DFT results

When BaYLiTe3 in P21/m is calculated with LAK (remark: doubtful: it includes the strain energy of another functional's geometry), the ΔHf is -1.59 eV atom⁻¹.
When TaIr5 in C2/m (on the lattice of TaPt5) is calculated with PET-OMat-S (machine-learned potential), the Hill shear modulus is 145.1 GPa, the Hill Young's modulus EH is 364.4 GPa, the ν_VRH is 0.256, the polycrystalline longitudinal sound velocity is 4.701 km/s, the isotropic aggregate VS is 2.694 km/s and the elastic-constant Debye temperature TD is 355.0 K.
We ran HSE06+D3(BJ) on C23H25NO4 in P-1 (at 2 GPa) (remark: doubtful: the cell isn't fully relaxed) and found that its calculated energy band gap is 2.61 eV.
When UCoGa in P-62m is calculated with DFT-LDA, the net magnetization is 0.27 Bohr magnetons per atom. In the lab, UCoGa (P-62m) shows a saturation moment per atom of 0.2167 μB (spontaneous magnetization).